Calculated properties

We ran band alignment in G0W0 (on r²SCAN's bands) on a (10-1)-oriented ordered K<sub>0.125</sub>Na<sub>0.875</sub>PtAsS<sub>2</sub> surface (space group P1, triclinic) (against: InP) (remark: a learned potential puts a cut that couldn't be used 0.08 J/m² lower) and found that its ionisation energy by G0W0 is 6.25 eV, its electron affinity by G0W0 is 3.50 eV, its barrier for electrons from InP by G0W0 is 1.03 eV, its barrier for holes from InP by G0W0 is 0.27 eV and its limiting barrier from InP by G0W0 is 0.27 eV.
When a (20-21)-oriented D019 yttrium trialuminide surface is calculated with r2SCAN meta-GGA, the work function is 4.0 eV.
We ran r2SCAN meta-GGA on the (001) surface of CuAl3As2Se2 (space group P-4m2) and found that its ionization potential is 6.0 eV.
When ordered In<sub>0.8</sub>Ga<sub>0.2</sub>As (space group R3m, rhombohedral) is calculated with HSE06 hybrid DFT, the computed band gap is 0.4 eV. Experiment gives In0.8Ga0.2As (alloy, zinc blende, F-43m) a band gap of 0.55 eV (film, 77 K, photoluminescence).